Simulation summary

Compound	Symmetry	Case	Functional	Remark	Result	experiment
hexagonal WS2	P63/mmc	+4.5% (0001) biaxial strain, out-of-plane dimension fixed	PBE+D3(BJ)	without LO-TO splitting	highest optical phonon frequency at Γ 413 cm⁻¹	WS2 (P63/mmc): highest zone-centre phonon 438 cm⁻¹ (at 300 K, by infrared reflectance, on a pressed pellet)
rhombohedral YSc2AlN4	R3m	-	DFT (r2SCAN)	-	volume 11 Å³ per atom	-
tetragonal Ti2TaNbRu4	P4/mmm	+1% axial strain in the [110] direction	DFT (r2SCAN)	-	mean lateral strain ε_lat -0.358 %	-
tetragonal Ba3HfZr2O9	P4/mmm	-	DFT (LDA)	-	electron effective mass m* 0.47 mₑ	-
Hf2TaNbC4	C2/m	+2.25% shear strain between [010] and [100]	DFT (PBE)	-	electronic DOS in a window of about ±0.4 eV centered on the Fermi energy 0.294 states/eV per atom; ΔE vs. the undeformed cell 3.959 meV atom⁻¹; shear stress τ 4.788 GPa	-
monoclinic PtCo3Sn2Si2	Pm	at the lattice parameters of PtCo3Ge2Si2	DFT (LDA)	-	electronic DOS in a window of about ±0.2 eV centered on the Fermi energy 0.471 states/eV per atom	-
rhombohedral Ge3Si3N8	R3	-0.8% equibiaxial strain in (10-10)	PET-OMat-S (machine-learned potential)	-	ΔE vs. the undeformed cell 1.857 meV atom⁻¹; half-trace of the in-plane stress tensor (compression negative) -3.534 GPa	-
β-SnSe	Cmcm	+1.6% equibiaxial strain in (010)	rev-vdW-DF2	-	a 4.332 Å; cell length b 11.72 Å; cell length c 4.342 Å; ρ_calc 5.958 g/cm^3; mean distance to the closest neighbouring atom 2.729 Å; d_min(Sn–first shell) 2.729 Å	unstrained SnSe (orthorhombic, Pnma): density 6.179 g/cm³ (300 K)
tetragonal YSc3Ga3N7	I4mm	-	r2SCAN+rVV10	-	calculated lowest direct band-gap energy E_dir 0.504 eV	-
tetragonal LaZn2AlAs	P4/nmm	at the lattice parameters of LaZn2InAs	WC	-	electronic DOS in a window of about ±0.2 eV centered on the Fermi energy 0.357 states/eV per atom	-
FeLi3	Pm-3m	-	DFT (PBEsol)	-	calculated band gap 0.0 eV	-
tetragonal Li2BiSbO6	P4/m	-	PET-OMat-S (machine-learned potential)	-	volume 12 Å³ per atom	-
orthorhombic SnPtS4	Imma	-	DFT (PBEsol)	-	maximum first-shell Sn–neighbour separation r_max 2.574 Å	-
NiAs-type MnSe	-	-1% equibiaxial strain in (0001)	PET-OMat-S (machine-learned potential)	-	ΔE vs. the undeformed cell 0.957 meV atom⁻¹; half-trace of the in-plane stress tensor (compression negative) -0.763 GPa	-
rhombohedral InGaN2	R3m	-0.5% axial strain in the [0001] direction	DFT (PBEsol)	-	ΔE vs. the undeformed cell 0.312 meV atom⁻¹; σ (uniaxial, tension positive) -1.391 GPa	-
tetragonal NaBi	P4/mmm	-	DFT (PBEsol)	-	electronic DOS in a window of about ±0.2 eV centered on the Fermi energy 0.386 states/eV per atom; average v_F 10.08 10⁵ m/s	-
rock-salt MgO	-	+3% uniaxial deformation along [111], cell otherwise fixed	HSE06@PBE	-	calculated band gap 6.1 eV	unstrained MgO (magnesia, Fm-3m): band gap 7.8 eV
orthorhombic PbGePBr	Pmn21	+2% equibiaxial strain in (010)	r2SCAN+rVV10	-	calculated band gap 1.0 eV	-
monoclinic In2Ag3Sn2	C2/m	+2.25% shear, axes [100] and [010]	DFT (PBE)	-	mean distance to the closest neighbouring atom 2.943 Å; d_min(Ag–first shell) 2.925 Å; maximum first-shell Ag–neighbour separation r_max 2.999 Å	-
rhombohedral Ge3Si7	R3m	+1.6% (010) biaxial strain, out-of-plane dimension fixed	DFT (PBEsol)	doubtful: the gap is so narrow that the bands may be inverted	electron effective mass m* 0.27 mₑ	-
In2PSb	P3m1	+0.5% biaxial strain in the (11-20) plane	DFT (PBEsol)	doubtful: the k-mesh, or the interpolation on it, may be too coarse	electronic DOS in a window of about ±0.2 eV centered on the Fermi energy 0.061 states/eV per atom	-
hexagonal FeS	P63/mmc	-	DFT (r2SCAN)	-	electronic DOS in a window of about ±0.2 eV centered on the Fermi energy 0.784 states/eV per atom; average v_F 2.872 10⁵ m/s	-
rhombohedral Sn2Si3Ge5	R3m	-	SevenNet-l3i5 (machine-learned potential)	without LO-TO splitting	highest optical phonon frequency at Γ 406 cm⁻¹	-
HfZrTi2Si4	Pmmm	at 20 GPa	DFT (r2SCAN)	-	volume 14 Å³ per atom	-